Q: What does SevenNet-l3i5+D3(BJ) (machine-learned potential) give for AlInN2 in Cm?
A: The volume per atom is 13.0 Å3/atom.

Q: What does PET-MAD-S 1.6+D3(BJ) (machine-learned potential) give for ZnGeS3 in No. 148?
A: The volume per atom is 18.8 Å3/atom.

Task: estimate the SevenNet-l3i5 (machine-learned potential) result for Ba2PbZr3O9 in No. 5.
Answer: volume per atom 15.4 Å3/atom

Task: estimate the r2SCAN result for CaBiSbO4 in Cm.
Answer: volume per atom 16.8 Å3/atom

Q: What does r2SCAN give for Ge5Sn2C in Cmm2?
A: The volume per atom is 22.4 Å3/atom.

Q: What does MACE-MPA-0 (machine-learned potential) give for Sc6Ru5 in Immm?
A: The volume per atom is 17.9 Å3/atom.

In the lab, CaAg (Cmcm) shows a volume of 27.05 Å³/atom (diffraction).
Q: What does HSE06 give for CaAg in No. 221?
A: The volume per atom is 26.4 Å3/atom.

Task: estimate the PBEsol result for ScW5 in No. 12.
Answer: volume per atom 16.1 Å3/atom